DFT results

HSE06 run on Zn5S3Te2 (space group C2), +1.5% uniaxial strain along [010] finished: a-axis lattice constant = 12.67 Å, b lattice parameter = 5.796 Å, c = 8.977 Å, mass density = 4.828 g cm⁻³, mean nearest-neighbour distance = 2.420 Å, shortest bond length from Zn to its first coordination sphere = 2.368 Å
HSE06 run on magnesium silver gallium telluride MgAgGaTe₃ (space group Cm) finished: a-axis lattice constant = 14.86 Å, b lattice parameter = 4.436 Å, c = 6.452 Å, mass density = 5.065 g cm⁻³, mean nearest-neighbour distance = 2.675 Å, interaxial angle β in the conventional cell = 115.6 degrees
r2SCAN run on Ta2CoAl3 (space group R-3m) finished: a-axis lattice constant = 5.062 Å, c = 11.78 Å, mass density = 9.560 g cm⁻³, mean nearest-neighbour distance = 2.592 Å
r2SCAN run on copper aluminum tin oxide CuAlSn₂O₆ (space group R3), pressurized to 4 GPa finished: a-axis lattice constant = 5.230 Å, c = 13.48 Å, mass density = 6.614 g cm⁻³, mean nearest-neighbour distance = 1.958 Å, shortest bond length from O to its first coordination sphere = 1.894 Å, longest O–neighbour distance in the first coordination sphere = 2.130 Å
HSE06 run on ordered Cd₀.₆Zn₀.₄Te (space group R3m), under uniaxial strain of -1.5% in the [11-20] direction finished: a-axis lattice constant = 4.519 Å, c = 55.83 Å, mass density = 5.639 g cm⁻³, mean nearest-neighbour distance = 2.738 Å, shortest bond length from Te to its first coordination sphere = 2.660 Å, longest Te–neighbour distance in the first coordination sphere = 2.832 Å
r2SCAN run on lithium scandium manganese selenide Li₂ScMnSe₄ (space group P2/m) finished: a-axis lattice constant = 6.539 Å, b lattice parameter = 3.807 Å, c = 6.725 Å, mass density = 4.500 g cm⁻³, mean nearest-neighbour distance = 2.659 Å, interaxial angle β in the conventional cell = 108.8 degrees
r2SCAN run on lanthanum scandium tantalum oxide LaScTa₂O₈ (space group C2), biaxially strained by -3% in the (100) plane finished: a-axis lattice constant = 6.968 Å, b lattice parameter = 10.68 Å, c = 4.885 Å, mass density = 7.791 g cm⁻³, mean nearest-neighbour distance = 1.956 Å, shortest bond length from Sc to its first coordination sphere = 2.104 Å
r²SCAN+rVV10 run on W₃Te₅S (space group Cm) finished: a-axis lattice constant = 6.024 Å, b lattice parameter = 10.43 Å, c = 7.371 Å, mass density = 9.079 g cm⁻³, mean nearest-neighbour distance = 2.582 Å, interaxial angle β in the conventional cell = 105.2 degrees
r2SCAN run on Ge (germanium) (space group P4₃2₁2) finished: a-axis lattice constant = 5.948 Å, c = 7.101 Å, mass density = 5.761 g cm⁻³, mean nearest-neighbour distance = 2.484 Å, average distance from Ge to its 4 nearest neighbors = 2.495 Å [experimental value: a = 5.93, c = 6.98 Å (st12), density = 5880 kg/m³, or 5.88 g/cm³ (γ, tP12, metastable, decompressed from high pressure)]
PBEsol run on GdSF (gadolinium fluorosulfide) (space group P4/nmm) finished: a-axis lattice constant = 3.791 Å, c = 6.809 Å, mass density = 7.070 g cm⁻³, mean nearest-neighbour distance = 2.575 Å [experimental value: a = 3.83, c = 6.853 Å (diffraction), density = 6.85 g/cm³ (tetragonal PbFCl type, X-ray density)]
r2SCAN run on In₄N₂PSb (space group P3m1), biaxially strained by -1% in the (0001) plane finished: a-axis lattice constant = 3.885 Å, mass density = 6.084 g cm⁻³, mean nearest-neighbour distance = 2.337 Å, shortest bond length from In to its first coordination sphere = 2.174 Å, strain perpendicular to the (0001) plane = 0.986 %
r2SCAN run on Sr2Sb2O2S3 (space group C2/m), -2.4% biaxial strain in the (001) plane finished: a-axis lattice constant = 12.69 Å, b lattice parameter = 3.811 Å, c = 9.458 Å, mass density = 4.747 g cm⁻³, mean nearest-neighbour distance = 2.309 Å, shortest bond length from S to its first coordination sphere = 2.678 Å
r2SCAN run on L12 TiPd₃ finished: a-axis lattice constant = 3.893 Å, mass density = 10.33 g cm⁻³, mean nearest-neighbour distance = 2.753 Å, average distance from Pd to its 12 nearest neighbors = 2.753 Å [experimental value: a = 3.82 Å (diffraction)]
HSE06 run on barium zirconium lead oxide Ba₄Zr₃PbO₁₂ (space group Im-3m), under uniaxial strain of -1.6% in the [111] direction finished: a-axis lattice constant = 8.396 Å, mass density = 6.860 g cm⁻³, mean nearest-neighbour distance = 2.254 Å, shortest bond length from Ba to its first coordination sphere = 2.944 Å, longest Ba–neighbour distance in the first coordination sphere = 2.990 Å, average transverse strain = 0.434 %
HSE06 run on ordered ZnS₀.₂₅Se₀.₇₅ (space group P3m1), pressurized to 4.5 GPa finished: a-axis lattice constant = 3.895 Å, c = 12.81 Å, mass density = 5.234 g cm⁻³, mean nearest-neighbour distance = 2.374 Å, shortest bond length from Se to its first coordination sphere = 2.403 Å, longest Se–neighbour distance in the first coordination sphere = 2.427 Å
r2SCAN run on Rb₂SeBr₄ (space group I4/mmm), biaxially strained by +1% in the (110) plane finished: a-axis lattice constant = 7.701 Å, c = 9.196 Å, mass density = 3.469 g cm⁻³, mean nearest-neighbour distance = 2.885 Å, shortest bond length from Se to its first coordination sphere = 2.620 Å, longest Se–neighbour distance in the first coordination sphere = 2.621 Å
r2SCAN run on B4P2AsSb (space group Amm2), at 5 GPa finished: a-axis lattice constant = 3.333 Å, b lattice parameter = 6.679 Å, c = 9.500 Å, mass density = 4.740 g cm⁻³, mean nearest-neighbour distance = 2.002 Å, shortest bond length from Sb to its first coordination sphere = 2.152 Å
HSE06 run on francium silver gallium fluoride Fr₂AgGaF₆ (space group Fm-3m) finished: a-axis lattice constant = 9.000 Å, mass density = 6.721 g cm⁻³, mean nearest-neighbour distance = 2.241 Å, shortest bond length from F to its first coordination sphere = 1.919 Å, longest F–neighbour distance in the first coordination sphere = 1.919 Å
HSE06 run on ordered Mg₀.₄Cd₀.₆S₀.₆Se₀.₄ (space group R3m), biaxially strained by +1.5% in the (0001) plane finished: a-axis lattice constant = 4.233 Å, c = 50.65 Å, mass density = 4.056 g cm⁻³, mean nearest-neighbour distance = 2.548 Å, shortest bond length from Se to its first coordination sphere = 2.580 Å, longest Se–neighbour distance in the first coordination sphere = 2.656 Å
r2SCAN run on ordered Hf₀.₅Zr₀.₅PtGa₂ (space group Amm2) finished: a-axis lattice constant = 6.413 Å, b lattice parameter = 4.230 Å, c = 9.836 Å, mass density = 11.69 g cm⁻³, mean nearest-neighbour distance = 2.600 Å, shortest bond length from Zr to its first coordination sphere = 2.817 Å
r2SCAN run on half-Heusler HfCoBi finished: a-axis lattice constant = 6.151 Å, mass density = 12.74 g cm⁻³, mean nearest-neighbour distance = 2.663 Å
r2SCAN run on Ag₂VPO₆ (space group C2/m), pressurized to 2 GPa finished: a-axis lattice constant = 12.17 Å, b lattice parameter = 6.229 Å, c = 6.275 Å, mass density = 5.500 g cm⁻³, mean nearest-neighbour distance = 1.708 Å, shortest bond length from P to its first coordination sphere = 1.525 Å [experimental value: Ag2VPO6 (C2/m): a = 12.431, b = 6.298, c = 6.3 Å (single crystal, single-crystal X-ray diffraction, on the paper's own axes)]
r2SCAN run on ordered AlP₀.₂Sb₀.₈ (space group R3m), pressurized to 3 GPa finished: a-axis lattice constant = 4.208 Å, c = 51.65 Å, mass density = 4.106 g cm⁻³, mean nearest-neighbour distance = 2.542 Å, shortest bond length from Sb to its first coordination sphere = 2.603 Å, longest Sb–neighbour distance in the first coordination sphere = 2.632 Å
HSE06 run on Rb₅NaO₂Te (space group P4/mmm) finished: a-axis lattice constant = 5.566 Å, c = 10.40 Å, mass density = 3.144 g cm⁻³, mean nearest-neighbour distance = 2.733 Å, ⟨dNN⟩ for O = 2.162 Å